Within DFT-PBE, MnCuZnAl (P4mm, No. 99) is found to have a net spin moment of 0.63 μB/atom.
PtAgCu4 (Cm) was studied in SCAN, where its electronic density of states near the Fermi level (within about 0.2 eV) equals 0.307 states/eV per atom.
InGa2Sb3 (R3, No. 146) was studied in DFT-PBEsol, where its V/N equals 30.5 Å³ per atom.
Pb3Nb2O8 (C2) was studied in DFT-PBEsol (remark: doubtful), where its average electron effective mass equals 1.17 m₀.
NiSi (nickel monosilicide) (Pmmn, No. 59) (ε_biax = +1.5% in the (001) plane) was studied in DFT-PBE (remark: without LO-TO splitting), where its top zone-centre optical mode equals 404 cm^-1. In the lab, NiSi (Pnma) shows a highest zone-centre phonon of 398 cm⁻¹ (film, Raman scattering at room temperature).
Within DFT-PBEsol, Ga3P2Sb (I-4m2, No. 119) (ε_biax = -1.5% in the (110) plane) is found to have a V/N of 22.3 Å³ per atom.
Within PET-MAD-S 1.6 (machine-learned potential), ordered Sn0.5Ge0.5Te (R-3m, No. 166) (remark: without LO-TO splitting) is found to have a top zone-centre optical mode of 138 cm^-1.
An isolated sheet of WS2 (tungsten disulfide) was studied in PET-MAD-S 1.6 (machine-learned potential), where its frequency of the lowest Γ-point optical mode (negative values denote imaginary frequencies) equals 289.6 cm^-1.
Within GFN1-xTB (tight binding), AlB5N6 (R32, No. 155) is found to have an average electron effective mass of 1.25 m₀.
PbBi6S10 (R-3m, No. 166) was studied in PET-OMat-S+D3(BJ) (machine-learned potential) (remark: without LO-TO splitting), where its top zone-centre optical mode equals 264 cm^-1.
Within DFT-PBEsol, VGe3 (Pm-3n, No. 223) (ε_[111] = +1.6%, uniaxial) is found to have a lattice parameter a of 5.011 angstrom, a mass per unit volume of 7.096 g/cm^3, an avg. NN distance rNN of 2.574 angstrom, a shortest Ge–neighbor distance in the first coordination shell of 2.506 angstrom, a longest Ge–X distance (X = first-shell neighbor) of 3.106 angstrom and an average strain perpendicular to the loading direction of -0.845 %.
RuPtPdNi (Pmmm, No. 47) (+1.5% shear deformation between [001] and [010]) was studied in DFT-PBE (remark: doubtful), where its Fermi velocity averaged over the Fermi surface equals 3.025 10⁵ m/s.
Ca2CuNiO6 (P4/mmm, No. 123) was studied in DFT-PBEsol, where its V/N equals 10.4 Å³ per atom.
RuNiGe2 (P21, No. 4) (P = 4 GPa) was studied in DFT-PBE, where its V/N equals 13.5 Å³ per atom.
Within GFN1-xTB (tight binding), ordered Ga0.75Al0.25As0.75Sb0.25 (P3m1, No. 156) is found to have a Hill-averaged shear modulus GH of 21.88 GPa, a Hill-averaged Young's modulus of 58.43 GPa, a single-crystal elastic constant C11 of 87.55 GPa, a single-crystal elastic constant C12 of 52.59 GPa, a single-crystal elastic constant C13 of 32.43 GPa and a single-crystal elastic constant C33 of 122.7 GPa.
Within GLLB-SC, LiNbO3-type magnesium metastannate (ε_[0001] = -3%, uniaxial) is found to have a computed energy band gap of 4.81 eV. When MgSnO3 (phase not stated) is measured, the optical gap is 3.38 eV (film, direct allowed, spray-deposited from 1:1 Mg:Sn solution, annealed at 500 C, Tauc plot).
Within revPBE, FeCo6Pt (P4/mmm, No. 123) (ε_biax = +0.75% in the (110) plane) is found to have an electronic density of states near the Fermi level (within about 0.2 eV) of 1.136 states/eV per atom, an electron spin polarization in an energy window around EF of -67.85 % and a largest on-site spin moment of 2.535 Bohr magnetons.
Within DFT (LDA), TiSi3O8 (P3, No. 143) is found to have a formation energy per atom of -3.14 eV per atom.
ordered TiCl1.5I1.5 (Pm, No. 6) (ε_[010] = +0.75%, uniaxial) was studied in PBE+D3(BJ), where its V/N equals 29.6 Å³ per atom.
Within DFT-PBEsol, HfTiN (Cmmm, No. 65) is found to have a longest Hf–X distance (X = first-shell neighbor) of 2.207 angstrom.
Within GW (G₀W₀@PBE), TiSiO4 (titanium orthosilicate) (Cmmm, No. 65) (ε_biax = -1.6% in the (010) plane) is found to have a computed energy band gap of 2.83 eV.
Within DFT-PBEsol, SbFeO2F2 (C2/c, No. 15) (P = 8 GPa) is found to have a V/N of 11.8 Å³ per atom. Experimentally, SbFeO2F2 (C2/c) at ambient pressure has a volume of 13.15 Å³/atom (293 K, diffraction).
In3Ga2AlN6 (Cm, No. 8) (+3.6% shear deformation between [001] and [010]) was studied in AM05, where its computed energy band gap equals 0.58 eV.
Within DFT-PBE, LaNdBi2 (R-3m, No. 166) ((0001) biaxial strain, ε∥ = +3%, ε⊥ = 0) (remark: doubtful) is found to have an electronic density of states near the Fermi level (within about 0.2 eV) of 0.780 states/eV per atom and an electron spin polarization in an energy window around EF of 59.39 %.